Q: What does HSE06 give for AuSbOS (P21)?
A: The calculated least direct gap is 2.79 eV, the calculated band gap with spin-orbit coupling is 2.63 eV and the calculated least direct gap with spin-orbit coupling is 2.65 eV.

Task: estimate the HSE06 result for MgVAs₂O₇ (P2₁/c).
Answer: calculated least direct gap 3.66 eV

Q: What does r2SCAN+U give for MgCr₂Ge₄O₁₂ (C2)?
A: The calculated least direct gap is 2.85 eV.

Task: estimate the HSE06 result for Ra₂PoO (P4/nmm).
Answer: calculated least direct gap 2.46 eV, calculated band gap with spin-orbit coupling 1.72 eV and calculated least direct gap with spin-orbit coupling 1.72 eV

As measured, YInO3 (P63cm) has a band gap of 3.8 eV (powder, diffuse reflectance edge).
Q: What does GW (G0W0 from r2SCAN) give for h-YInO₃?
A: The calculated least direct gap is 4.34 eV, the quasiparticle weight at valence top is 0.76, the quasiparticle weight at conduction bottom is 0.83, the calculated band gap with spin-orbit coupling is 4.00 eV and the calculated least direct gap with spin-orbit coupling is 4.32 eV.

Task: estimate the HSE06 result for C6H4N6 (P21/c).
Answer: calculated least direct gap 3.93 eV and calculated band gap with spin-orbit coupling 3.93 eV

Task: estimate the HSE06 result for Ba₃InAs₃ (Cmce).
Answer: calculated least direct gap 1.09 eV and calculated band gap with spin-orbit coupling 1.04 eV

Q: What does HSE06 give for SrBiF₇ (P2₁/m)?
A: The calculated least direct gap is 4.25 eV, the calculated band gap with spin-orbit coupling is 4.29 eV and the calculated least direct gap with spin-orbit coupling is 4.29 eV.

Q: What does HSE06 give for Rb₃PtO₂ (Pnnm)?
A: The calculated least direct gap is 1.74 eV.

Task: estimate the HSE06 result for NiV3(PO4)6 (P1).
Answer: calculated least direct gap 1.89 eV

Q: What does HSE06 give for Ba₂CuZnCr₂F₁₄ (C2/c)?
A: The calculated least direct gap is 4.38 eV.

When NaInS0.5Se1.5 (alloy, R-3m) is measured, the band gap is 2.48 eV (optical reflectance).
Task: estimate the HSE06 result for Na₂In₂Se₃S (C2).
Answer: calculated least direct gap 2.49 eV and calculated band gap with spin-orbit coupling 2.46 eV

Q: What does HSE06 give for CsRb₂Cd₂Cl₇ (I4/mmm)?
A: The calculated least direct gap is 4.42 eV and the calculated band gap with spin-orbit coupling is 3.89 eV.

Q: What does r2SCAN+rVV10 give for C₁₈H₁₄N₄O₃ (P1̄)?
A: The calculated least direct gap is 2.22 eV.

Task: estimate the HSE06 result for LaSe₂Br₂ (P1̄).
Answer: calculated least direct gap 1.53 eV and calculated band gap with spin-orbit coupling 1.14 eV

Task: estimate the r2SCAN+U result for GaAlV₂O₆ (R3).
Answer: calculated least direct gap 1.33 eV

Q: What does HSE06 give for Y7PBr12 (R-3)?
A: The calculated least direct gap is 0.25 eV, the calculated band gap with spin-orbit coupling is 0.25 eV and the calculated least direct gap with spin-orbit coupling is 0.25 eV.

Task: estimate the HSE06 result for SrLaPS (R3m).
Answer: calculated least direct gap 1.76 eV and calculated band gap with spin-orbit coupling 1.48 eV

Q: What does r2SCAN+rVV10 give for Rb₂HgZn₂Br₆ (P1̄)?
A: The calculated least direct gap is 3.92 eV and the calculated band gap with spin-orbit coupling is 3.75 eV.

Q: What does r2SCAN+U give for RbCuF₃ (I4/mcm)?
A: The calculated least direct gap is 2.90 eV.

As measured, Ca2Sn (Pnma) has a band gap of 0.9 eV (298 K, from conductivity slope or optical absorption edge, not stated which) and a band gap of 0.9 eV (298 K).
Task: estimate the HSE06 result for orthorhombic Ca₂Sn.
Answer: calculated least direct gap 0.39 eV, calculated band gap with spin-orbit coupling 0.37 eV and calculated least direct gap with spin-orbit coupling 0.37 eV

Task: estimate the HSE06 result for Fr₂PaBr₆ (Fm3̄m).
Answer: calculated least direct gap 3.31 eV

Q: What does HSE06 give for AlZrSbO₆ (P4₂nm)?
A: The calculated least direct gap is 4.41 eV, the calculated band gap with spin-orbit coupling is 4.41 eV and the calculated least direct gap with spin-orbit coupling is 4.41 eV.

Q: What does HSE06 give for PtTeSe₄ (C2/m)?
A: The calculated least direct gap is 0.74 eV, the calculated band gap with spin-orbit coupling is 0.11 eV and the calculated least direct gap with spin-orbit coupling is 0.76 eV.